[GFN1-xTB (tight binding)] hexagonal boron nitride (remark: without LO-TO splitting): top zone-centre optical mode = 1255 cm^-1 [experimental value: highest zone-centre phonon = 1365 cm⁻¹ (hexagonal layered (h-BN), powder, Raman spectroscopy)]
[MS2] platinum silicide in P4/nmm, tetragonal: electronic density of states at the Fermi level N(EF) = 0.117 states/eV per atom
[PET-OMAD-S (machine-learned potential)] RuCuAl4 in P4/mmm, -0.75% biaxial strain in the (110) plane: volume = 16 Å^3/atom
[PBE] VReS4, nanosheet, uniaxially strained by +4.5% along a shortest lattice vector: a-axis lattice constant = 3.268 Å, lattice parameter b = 5.371 Å, average nearest-neighbor distance = 2.352 Å, vertical height h between the lowest and highest atoms = 3.030 Å, min. S–1NN distance = 2.342 Å, maximum first-shell bond length around sulfur = 2.405 Å
[r²SCAN] LuPb2NbO6 in P4/mmm, tetragonal: volume = 14 Å^3/atom
[PBEsol] AlB2-type YB2 in P6/mmm: Debye temperature from elastic constants = 800.4 K
[SCAN] ZrRu3C in Pm-3m, cubic: volume = 13 Å^3/atom
[PBEsol] PtPdNi2 in C2/m: a-axis lattice constant = 8.489 Å, lattice parameter b = 2.666 Å, c lattice constant = 4.618 Å, volumetric mass density = 13.54 g/cm^3, average nearest-neighbor distance = 2.583 Å, cell angle beta (conventional cell) = 100.4 deg
[SevenNet-0 (machine-learned potential)] MgCaCl4, nanosheet (remark: without LO-TO splitting): top zone-centre optical mode = 278 cm^-1
[GW (G0W0@PBE)] Ga2AlAs3 in P3m1, trigonal, biaxially strained by -1.5% in the (0001) plane: theoretical Eg (direct) = 1.625 eV
[GW (G0W0@PBE)] lead telluride in P63/mmc, hexagonal (remark: doubtful: the step to a band edge, which was taken from another method's bands, may not hold here): theoretical Eg (direct) = 0.413 eV [experimental value: PbTe (rocksalt, Fm-3m): smallest direct gap = 0.32 eV (300 K, direct)]
[PBE] LaFeTe3 in Pm-3m, cubic: net magnetic moment μ = 0.6 μ_B/atom